{"formula": "HgTl₂SiTe₄", "sg": "I4̄2m", "xc": "DD-RSH-CAM with spin-orbit coupling", "calculated band gap [eV]": 0.74}
{"formula": "AlAg₂BO₄", "sg": "I4̄", "xc": "hybrid DFT (HSE06)", "calculated band gap [eV]": 2.48}
{"formula": "Pd₃MnO₈", "sg": "R3̄m", "xc": "hybrid DFT (HSE06)", "calculated band gap [eV]": 3.11}
{"formula": "hexagonal Mn₅Si₃", "sg": "P6₃/mcm", "xc": "DFT (r2SCAN)", "calculated band gap [eV]": 0.00, "observed": "band gap 0 eV (metallic, no gap)"}
{"formula": "orthorhombic holmium ferrite", "xc": "hybrid DFT (HSE06)", "remark": "4f levels left out", "calculated band gap [eV]": 3.63, "observed": "band gap 2.07 eV (orthorhombic GdFeO3-type perovskite, powder, 300 K, UV-Vis-NIR absorption)"}
{"formula": "calcite-type indium orthoborate", "xc": "DFT (r2SCAN)", "calculated band gap [eV]": 3.58, "observed": "band gap 5.4 eV (powder)"}
{"formula": "anti-Ruddlesden–Popper Ca4As2O", "sg": "I4/mmm", "xc": "r²SCANh", "calculated band gap [eV]": 2.08}
{"formula": "ordered AlSb₀.₅P₀.₅", "sg": "P4̄m2", "xc": "hybrid DFT (HSE06)", "calculated band gap [eV]": 1.24}